Calculated properties

According to PBEsol, BaCaTi2O6 [I-42m] has an electron band mass of 1.05 m₀. According to PBE, TiAl2 [Cmmm] (-2.4% [100] uniaxial strain) has a V/N of 16 Å3/atom. In experiments on unstrained TiAl2 (Cmmm), the volume is 16.09 Å³/atom (diffraction). At the PBE level, TiCoNi2Al2 [P3m1] ((0001)-plane biaxial strain: +2%) shows an a of 4.191 Å, a c-axis lattice parameter of 5.045 Å, a crystallographic density Dx of 6.018 g/cm³, a mean nearest-neighbor separation of 2.500 Å, a shortest Al–X distance (X in the first shell) of 2.505 Å and a distance from aluminum to the furthest atom in its first coordination sphere of 2.975 Å. According to PBEsol, Bh-ordered CoPt (under an applied pressure of 2 GPa) has a relative change in volume ΔV/V0 of -0.774 %. At the PBE level, a sheet of HfTiSe2Te2 (on the lattice of HfZrSe2Te2) (remark: doubtful) shows a DOS near EF (about ±0.2 eV) of 0.238 states/eV per atom. According to LDA, CdSiP2 [P3m1] has a DOS near EF (about ±0.2 eV) of 0.356 states/eV per atom and an avg. Fermi velocity vF of 4.066 10⁵ m/s. According to PBE, Fe8Co7Ni [P4/mmm] (-3% biaxial strain in the (001) plane) has a DOS near EF (about ±0.4 eV) of 0.834 states/eV per atom, a spin polarisation of the electronic states near the Fermi level of -59.67 %, a maximum site-projected spin moment of 2.789 μB and a ⟨σ∥⟩ (tension positive) of -4.222 GPa. According to PBE, NaCaLaI6 [P312] has a computed lowest direct band-gap energy E_dir of 2.840 eV. At the HSE06 level, hexagonal diamond (C) shows a computed lowest direct band-gap energy E_dir of 6.359 eV. In the lab, C (diamond, Fd-3m) shows a smallest direct gap of 7.3 eV (298 K). At the PBEsol level, MgCdW2O6 [Pmn21] (-3.6% biaxial strain parallel to (010), zero out-of-plane strain) shows a mean nearest-neighbor separation of 1.978 Å, a shortest Mg–X distance (X in the first shell) of 1.896 Å and a distance from magnesium to the furthest atom in its first coordination sphere of 2.334 Å. At the AM05 level, Mg3ZnSe4 [P-43m] shows an electron band mass of 0.17 m₀. According to LDA, Pb5Ge2Si5 [P3m1] has a DOS near EF (about ±0.4 eV) of 0.337 states/eV per atom. At the PBEsol level, ScBi2FeO6 [R3] (+0.75% [0001] uniaxial strain) (remark: not the ground state) shows a lowest Γ-point phonon frequency excluding acoustic modes (imaginary reported as negative) of 82.93 cm⁻¹. According to LDA, BaVSe3 [P63/mmc] (no spin) (remark: doubtful: it includes the strain energy of another functional's geometry) has a total energy referenced to the ferromagnetically initialised calculation of 22.30 meV per V atom. At the r2SCAN level, Cs2WCl6 [Fm-3m] (fixed Rb2WCl6 cell) shows a bulk modulus K of 23 GPa. At the r2SCAN+rVV10 level, HfSeS [P-3m1] shows a lowest Γ-point phonon frequency excluding acoustic modes (imaginary reported as negative) of 15.49 cm⁻¹. At the PET-OMat-S+D3(BJ) (machine-learned potential) level, marcasite-type RuSb2 [Pnnm] (+2% biaxial strain in the (001) plane, other dimensions held) shows a strain energy of 18.23 meV atom⁻¹ and a ⟨σ∥⟩ (tension positive) of 6.485 GPa. According to GFN1-xTB (tight binding), Ga2PAs [Cm] ((010)-plane biaxial strain: +3.6%) has a strain energy of 22.99 meV atom⁻¹ and a ⟨σ∥⟩ (tension positive) of 3.955 GPa. According to GLLB-SC, HfPtS4 [P2/m] ((001)-plane biaxial strain: +1.6%) (remark: doubtful: the k-points may have missed a band edge, or a crossing of bands) has an electron band mass of 0.46 m₀. At the AM05 level, hexagonal close-packed Ru (under an applied pressure of 5 GPa) shows a DOS near EF (about ±0.2 eV) of 0.772 states/eV per atom and an avg. Fermi velocity vF of 6.713 10⁵ m/s. According to r2SCAN, an isolated sheet of NbS2 has a lowest Γ-point phonon frequency excluding acoustic modes (imaginary reported as negative) of 211.4 cm⁻¹. At the LDA level, an isolated sheet of NbMoS4 (+1% in-plane biaxial strain) shows a workfunction of 6.2 eV. At the PBE+D3(BJ) level, In6Ga2Se5S3 [Pm] ((001)-plane biaxial strain: -0.8%) shows an electron band mass of 0.12 m₀. According to PBE, Mn3AlC [Pm-3m] has a V/N of 11 Å3/atom. According to PBEsol, Zn2Hg2Se3Te [Pm] (-2.4% [100] uniaxial strain) has a computed E_gap of 0.0 eV. According to LDA, CdGa2SnO6 [P-6m2] has a V/N of 12 Å3/atom. According to PBEsol, YScTa2O8 [P2] has a V/N of 12 Å3/atom. According to LDA, CdCu3S4 [P4mm] has a computed E_gap of 0.0 eV. According to PBEsol, MgS2 [R-3m] has a V/N of 20 Å3/atom. At the MACE-MPA-0 (machine-learned potential) level, WMoN2 [R3] shows an E_f of -0.3 eV/atom. At the SevenNet-l3i5 (machine-learned potential) level, MgCdTe2 [P-4m2] (+1.2% uniaxial strain along [001]) shows a V/N of 35 Å3/atom. At the PBEsol level, PtNi3Si4 [Pm] (+1% biaxial strain parallel to (001), zero out-of-plane strain) shows a mean nearest-neighbor separation of 2.312 Å, a shortest Ni–X distance (X in the first shell) of 2.252 Å and a distance from nickel to the furthest atom in its first coordination sphere of 2.775 Å.